Computed values

Crystal; Symmetry; System; Theory; Remark; Result; measured
β-zinc phosphate; -; -; HSEsol; -; E_f -2.1 eV/atom; Zn3(PO4)2 (phase not stated): formation enthalpy = -2892 kJ/mol (298 K)
Li2Mg30Zn8O39; P4/mmm, tetragonal; -; r2SCAN; -; bulk modulus B0 160 GPa; -
Ag8As; I4/mmm, tetragonal; -; r2SCAN; -; "shear modulus μ 24 GPa; E-modulus 68 GPa"; -
Mn2NiPd5; Cmmm, orthorhombic; -; r2SCAN; -; "D_calc 10.14 g cm⁻³; energy relative to competing phases 32 meV atom⁻¹; cohesion energy 4.27 eV/atom; density of states at the Fermi level 0.64 per eV per atom"; -
Nb3Ge2N2(0001) slab; P-6m2, hexagonal; slab: large; learned potential, on a structure that it relaxed and DFT didn't; -; adsorption energy of CO predicted by a machine-learned interatomic potential on its own optimized structure, with no DFT optimization -0.10 eV; -
W3TeSe5; Cmc21; -; r2SCAN+rVV10; -; "shear modulus μ 36 GPa; E-modulus 86 GPa"; -
CdIn2Se4; R-3m; -; HSE06+D3; -; calculated energy band gap 0.8 eV; CdIn2Se4 (α, P-42m): band gap = 1.55 eV (indirect, photoconductivity)
Sr3SnTe4; R3m, rhombohedral; -; r2SCAN+rVV10; -; E_f -1.6 eV/atom; -
Bi2Nb3S6; P63/mcm; -; r2SCAN; -; "shear modulus μ 27 GPa; E-modulus 73 GPa"; -
Ba2CdSeO6; Fm-3m, cubic; -; HSE06; -; E_f -1.7 eV/atom; -
Na2Ba4C12H7; P-3m1; -; r2SCAN+rVV10; -; bulk modulus B0 71 GPa; -
NdMoN3; R3c, rhombohedral; -; r2SCAN; -; average volume per atom 13 Å^3/atom; -
Zn2GeTe4; I-4, tetragonal; -; r2SCAN+rVV10; -; "D_calc 5.72 g cm⁻³; energy relative to competing phases 15 meV atom⁻¹; cohesion energy 2.80 eV/atom"; -
HfPt5Zn2; I4/mmm; (001) surface, sites: 2; the study of adsorption in the RPA (on RPBE's orbitals and structures); -; RPA energy of CO bound to a single surface atom minus that at its lowest-energy other site 0.75 eV; -
Ni8PtBe3Si4; Pm-3m, cubic; -; r2SCAN; -; average volume per atom 10 Å^3/atom; -
Mg9In2O12; C2/m; -; HSE06; -; calculated lowest direct bandgap 3.79 eV; -
LiZnTlGeP4; I-4, tetragonal; face: (0 0 1); a learned potential, on slabs that it relaxed and DFT didn't; -; "Wulff-averaged surface energy from slabs optimized by a machine learning interatomic potential without DFT relaxation 0.58 J/m^2; Wulff area fraction of the main facet family from slabs relaxed with a machine-learning potential but not with DFT 27 %; flatness of the Wulff polyhedron based on surface slabs relaxed only with a machine-learned force field 1.64; elongation of the Wulff construction from slabs optimized with a machine learning interatomic potential but not with DFT 1; equilibrium morphology sphericity (slabs optimised by ML potential, not by DFT) 0.93; area fraction of {001} facets in the Wulff shape (MLIP-relaxed slabs, no DFT relaxation) 27 %"; -
CuAlBPN4; I-4, tetragonal; -; r2SCAN; -; "shear modulus μ 162 GPa; E-modulus 405 GPa"; -
Ta5C3N3(101) slab; C2/m, monoclinic; -; r2SCAN; -; surface energy per unit area 1.4 J/m^2; -
Mn5Co4Au4Sn; Cmmm, orthorhombic; -; r2SCAN; -; E_f -0.2 eV/atom; -
Li16Ca8Si7O28(O2)2(112) slab; I-42m, tetragonal; -; r2SCAN; -; surface energy per unit area 1.0 J/m^2; -
Co2GeAs3(100) slab; P2_1, monoclinic; slab: large; RPBE; -; "E_ads(H) from RPBE -0.08 eV; E_ads(S) from RPBE -0.43 eV; DFT-RPBE ΔΔE_ads(H − S) 0.35 eV"; -
DyY3S6; P2_1/m, monoclinic; start: r²SCAN; GW (G₀W₀@r2SCAN); 4f levels left out; calculated energy band gap 1.8 eV; -
SrLaCuS3; Pnma, orthorhombic; -; r2SCAN; -; bulk modulus B0 67 GPa; -
NbNF2; P3_121, trigonal; -; PBEsol; -; net magnetization 0.0 μB/atom; -
Tl2Ba5Mn5(SO4)12(1-10) slab; P1, triclinic; -; r2SCAN+U; may be polar; surface energy per unit area 0.4 J/m^2; -
SrTmCuS3; Cmcm, orthorhombic; -; r2SCAN; 4f levels left out; calculated lowest direct bandgap 1.73 eV; band gap = 2.57 eV (powder, diffuse reflectance)
Cu2BeSiTe4; Pc, monoclinic; -; r2SCAN+rVV10; -; "D_calc 5.65 g cm⁻³; energy relative to competing phases 13 meV atom⁻¹; cohesion energy 3.54 eV/atom"; -
KGa2RuO6; Cmcm, orthorhombic; -; r2SCAN+rVV10; -; "D_calc 4.32 g cm⁻³; energy relative to competing phases 88 meV atom⁻¹; cohesion energy 4.80 eV/atom"; -
NiTiN2; I-42d, tetragonal; -; r2SCAN; -; average volume per atom 11 Å^3/atom; -
BaCoGa6; P4/mmm, tetragonal; -; r2SCAN; -; "D_calc 6.57 g cm⁻³; energy relative to competing phases 77 meV atom⁻¹; cohesion energy 3.29 eV/atom; density of states at the Fermi level 0.32 per eV per atom"; -
CdBe4Te5(210) slab; I-4, tetragonal; -; r2SCAN+rVV10; -; surface energy per unit area 0.5 J/m^2; -